GGA-PBE run on GaAlPSb in Pmm2, on the lattice of GaAlAsSb finished: shear modulus (VRH average) = 34.27 GPa, E_Hill = 81.68 GPa
PET-OMat-S (machine-learned potential) run on PtVSi in F-43m finished: shear modulus (VRH average) = 33.90 GPa, E_Hill = 94.97 GPa, C11 = 234.1 GPa, C12 = 122.6 GPa, C44 = 24.00 GPa, Poisson's ratio from the Hill-averaged bulk and shear moduli = 0.401
MACE-MPA-0 (machine-learned potential) run on Zn3Cd2Mg3O8 in P3m1 finished: shear modulus (VRH average) = 33.53 GPa, E_Hill = 90.89 GPa, C11 = 148.9 GPa, C12 = 81.24 GPa, C13 = 76.19 GPa, C33 = 179.8 GPa
RPBE run on cubic CsPbCl3 in Pm-3m finished: shear modulus (VRH average) = 8.75 GPa, E_Hill = 22.69 GPa, C11 = 40.04 GPa, C12 = 7.88 GPa, C44 = 5.68 GPa [measured: shear modulus 5.67 GPa (cubic perovskite, 323 K, Hill average of single-crystal constants, pulse ultrasonic elastic constants), C44 5.04 GPa (by ultrasound)]
PET-OMat-S (machine-learned potential) run on simple cubic Sn finished: shear modulus (VRH average) = 15.47 GPa, E_Hill = 41.83 GPa, C11 = 120.8 GPa, C12 = 10.20 GPa, C44 = 4.03 GPa [measured: Sn (I41/amd): shear modulus 18.4 GPa (cast), Young's modulus 50 GPa]
PET-OMat-S (machine-learned potential) run on L21 SnNi2Mg finished: shear modulus (VRH average) = 46.39 GPa, E_Hill = 122.4 GPa, C11 = 141.0 GPa, C12 = 98.28 GPa, C44 = 77.44 GPa, Poisson's ratio from the Hill-averaged bulk and shear moduli = 0.319
SevenNet-0 (machine-learned potential) run on K2PtCl6-type TiRb2Cl6 finished: shear modulus (VRH average) = 3.43 GPa, E_Hill = 9.24 GPa, C11 = 13.05 GPa, C12 = 8.49 GPa, C44 = 4.51 GPa, Poisson's ratio from the Hill-averaged bulk and shear moduli = 0.346
MACE-MPA-0 (machine-learned potential) run on 2H delafossite AlCuO2 finished: shear modulus (VRH average) = 73.93 GPa, E_Hill = 193.4 GPa, C11 = 277.9 GPa, C12 = 86.50 GPa, C13 = 85.54 GPa, C33 = 484.6 GPa
SevenNet-l3i5 (machine-learned potential) run on AlGaIn3P5 in Cm finished: shear modulus (VRH average) = 37.31 GPa, E_Hill = 92.95 GPa
PET-OMat-S (machine-learned potential) run on MgPbSeTe in R3m finished: shear modulus (VRH average) = 23.32 GPa, E_Hill = 59.47 GPa, C11 = 72.98 GPa, C12 = 30.50 GPa, C13 = 29.33 GPa, C33 = 72.42 GPa
LDA run on wurtzite InN in P63mc (remark: doubtful) finished: shear modulus (VRH average) = 54.79 GPa, E_Hill = 146.1 GPa, C11 = 225.6 GPa, C12 = 118.3 GPa, C13 = 96.63 GPa, C33 = 238.0 GPa [measured: C12 104 GPa (298 K); InN (P63mc): C11 225 GPa (film, grazing-incidence inelastic x-ray scattering), C13 108 GPa (film, grazing-incidence inelastic x-ray scattering), C33 265 GPa (film, grazing-incidence inelastic x-ray scattering)]
CHGNet 0.3.0 (machine-learned potential) run on cubic diamond (C) finished: shear modulus (VRH average) = 245.6 GPa, E_Hill = 586.2 GPa, C11 = 555.1 GPa, C12 = 200.4 GPa, C44 = 305.4 GPa, Poisson's ratio from the Hill-averaged bulk and shear moduli = 0.193 [measured: shear modulus 535 GPa (diamond, isotropic average), Young's modulus 1000 GPa (diamond), C11 1076 GPa (diamond, single crystal, 298 K, adiabatic), C12 125.2 GPa (cubic, 298 K), C44 578 GPa (single crystal, 300 K), Poisson's ratio 0.07 (diamond, 298 K)]
PET-OMAD-S+D3(BJ) (machine-learned potential) run on GaIn5P2As4 in Cm finished: shear modulus (VRH average) = 27.57 GPa, E_Hill = 72.21 GPa, Poisson's ratio from the Hill-averaged bulk and shear moduli = 0.310, empirical Vickers hardness estimate = 4.163 GPa, longitudinal wave speed cL in a polycrystal = 4.282 km s⁻¹, shear sound speed (polycrystalline) = 2.249 km s⁻¹
GGA-PBE run on KInSn in F-43m finished: shear modulus (VRH average) = 11.90 GPa, E_Hill = 30.21 GPa, C11 = 45.19 GPa, C12 = 10.21 GPa, C44 = 9.15 GPa, Poisson's ratio from the Hill-averaged bulk and shear moduli = 0.270
GGA-PBE run on AlSb in F-43m finished: shear modulus (VRH average) = 29.06 GPa, E_Hill = 72.94 GPa, C11 = 76.92 GPa, C12 = 35.96 GPa, C44 = 36.74 GPa [measured: shear modulus 32.5 GPa (isotropic average), Young's modulus 83 GPa (polycrystal, 298 K), C11 89.39 GPa (sphalerite, 300 K, ultrasonic wave propagation), C12 43.41 GPa (single crystal, 298 K), C44 41.6 GPa (300 K)]
PET-OMat-S (machine-learned potential) run on MnAu in Pm-3m (remark: not the ground state) finished: shear modulus (VRH average) = 27.67 GPa, E_Hill = 76.27 GPa, C11 = 113.0 GPa, C12 = 100.2 GPa, C44 = 64.69 GPa, Poisson's ratio from the Hill-averaged bulk and shear moduli = 0.378
rigid-ion Morse (force field) run on ZnMgO2 in P3m1 finished: shear modulus (VRH average) = 34.36 GPa, E_Hill = 94.92 GPa, energy relative to the I-42d phase = -20.36 meV atom⁻¹
GGA-PBEsol run on ZnMgTe2 in R3m finished: shear modulus (VRH average) = 16.07 GPa, E_Hill = 42.75 GPa, C11 = 66.72 GPa, C12 = 29.81 GPa, C13 = 27.20 GPa
EAM (force field) run on Al2TiAg in P-6m2 (remark: doubtful: it relaxed to a cell whose proportions differ from the given one's by over 8%) finished: shear modulus (VRH average) = 25.19 GPa, E_Hill = 68.95 GPa, C11 = 130.6 GPa, C12 = 74.42 GPa, C13 = 54.97 GPa, C33 = 156.3 GPa
MACE-MPA-0 (machine-learned potential) run on Ni3RuTi4Si4 in Pm finished: shear modulus (VRH average) = 79.99 GPa, E_Hill = 206.8 GPa, Poisson's ratio from the Hill-averaged bulk and shear moduli = 0.292, longitudinal wave speed cL in a polycrystal = 6.795 km s⁻¹, shear sound speed (polycrystalline) = 3.680 km s⁻¹, θD from elastic constants = 512.1 K
GGA-PBEsol run on ScInAlN3 in P3m1 finished: shear modulus (VRH average) = 127.1 GPa, E_Hill = 318.1 GPa, C11 = 404.9 GPa, C12 = 134.2 GPa, C13 = 99.70 GPa
PET-OMat-S (machine-learned potential) run on NiPd5Te6 in P-3m1 finished: shear modulus (VRH average) = 21.18 GPa, E_Hill = 58.94 GPa, C11 = 121.6 GPa, C12 = 83.46 GPa, C13 = 68.19 GPa, C33 = 128.9 GPa
SevenNet-l3i5+D3(BJ) (machine-learned potential) run on AlInCu2Te4 in I-4 finished: shear modulus (VRH average) = 19.15 GPa, E_Hill = 51.43 GPa, C11 = 70.76 GPa, C12 = 48.02 GPa, C13 = 46.63 GPa, C33 = 66.22 GPa
LDA run on hexagonal CdTe, initial structure: wurtzite finished: shear modulus (VRH average) = 14.78 GPa, E_Hill = 40.05 GPa, C11 = 66.97 GPa, C12 = 38.43 GPa, C13 = 31.45 GPa [measured: CdTe (F-43m): shear modulus 14.2 GPa; CdTe (cubic, F-43m): Young's modulus 36.52 GPa]